Computed values

Within HSE, CdTa3 [#65] is found to have a theoretical band gap of 0.00 eV.
Within HLE17, Ga2AlN3 [P3m1] (-1.5% uniaxial strain along [0001]) is found to have a theoretical band gap of 2.95 eV. Measurements on Ga2AlN3 (alloy, P63mc) find a band gap of 4.09 eV (film, photoluminescence peak).
RuVAs [#216] was studied in r²SCAN, where its theoretical band gap equals 0.44 eV.
Ir3Fe [#123] (under biaxial strain of +0.75% in the (001) plane) was studied in PBEsol+DMFT, where its theoretical band gap equals 0.00 eV.
Within mBEEF, GaCo2Fe [#225] (under biaxial strain of +0.8% in the (001) plane) is found to have a theoretical band gap of 0.00 eV. Experiment gives unstrained GaCo2Fe (Fm-3m) a band gap of 0 eV (metallic, no gap).
Within evGW0@r2SCAN, SnPbSeTe [P63mc] is found to have a theoretical band gap of 1.01 eV.
Within r2SCAN-L, Ga2Al2SbAs3 [#25] (under biaxial strain of -0.75% in the (001) plane) is found to have a theoretical band gap of 0.74 eV.
PdCs2Se2 [#71] was studied in DD-r2SCANH, where its theoretical band gap equals 2.10 eV.